{"formula": "NaAlS₂", "sg": "P-3m1, trigonal", "xc": "r2SCAN", "volume [Å³/atom]": 18}
{"formula": "RbLuF₄", "sg": "P4/mmm, tetragonal", "xc": "PBE", "volume [Å³/atom]": 16}
{"formula": "Co₃O₂(BO₃)", "sg": "Pbam, orthorhombic", "xc": "r2SCAN+rVV10", "volume [Å³/atom]": 9, "observed": "volume = 9.17 Å³/atom (diffraction)"}
{"formula": "As₂S₃", "sg": "Cc, monoclinic", "xc": "vdW-DF-cx", "volume [Å³/atom]": 23, "observed": "As2S3 (P21/c): volume = 23.14 Å³/atom (diffraction)"}
{"formula": "Sr₃Bi₂", "sg": "R-3c, rhombohedral", "xc": "PBE", "volume [Å³/atom]": 47}
{"formula": "CsLiSO₄", "sg": "F-43m, cubic", "xc": "r2SCAN", "volume [Å³/atom]": 18, "observed": "CsLiSO4 (Pnma): volume = 16.25 Å³/atom (diffraction)"}
{"formula": "Cs₂MnF₅", "sg": "P4/mmm, tetragonal", "xc": "r2SCAN+U+rVV10", "volume [Å³/atom]": 21}
{"formula": "Cs4NiOF4", "sg": "P4/nmm", "xc": "r2SCAN+U", "volume [Å³/atom]": 23}